At the BEEF-vdW level, LiYPdPb in F-43m (remark: without LO-TO splitting) shows a maximum zone-center phonon frequency (no LO-TO splitting) of 213 1/cm.
According to GGA-PBEsol, ordered AlP₀.₂Sb₀.₈ in R3m (at 1.5 GPa) (remark: without LO-TO splitting) has a maximum zone-center phonon frequency (no LO-TO splitting) of 425 1/cm.
At the HSE level, ZnInGe in P4/nmm (remark: without LO-TO splitting) shows a maximum zone-center phonon frequency (no LO-TO splitting) of 148 1/cm.
According to SevenNet-0 (machine-learned potential), SrCaI₂Br₂ in P-1 (remark: without LO-TO splitting) has a maximum zone-center phonon frequency (no LO-TO splitting) of 167 1/cm.
At the HSE level, Hf₃CN₂ in Immm (remark: without LO-TO splitting) shows a maximum zone-center phonon frequency (no LO-TO splitting) of 633 1/cm.
At the HSE level, chalcopyrite cadmium germanium diphosphide (uniaxial strain ∥ [001]: -0.5%) (remark: without LO-TO splitting) shows a maximum zone-center phonon frequency (no LO-TO splitting) of 394 1/cm.
At the r²SCAN level, LiNbO3-type magnesium metasilicate (at 1.5 GPa) (remark: without LO-TO splitting) shows a maximum zone-center phonon frequency (no LO-TO splitting) of 866 1/cm. In experiments on MgSiO3 (R-3) at ambient pressure, the highest zone-centre phonon is 802 cm⁻¹ (powder, 293 K, Raman spectroscopy).
At the PET-OMat-S (machine-learned potential) level, Sc2InAlN4 in P2/m (remark: without LO-TO splitting) shows a maximum zone-center phonon frequency (no LO-TO splitting) of 656 1/cm.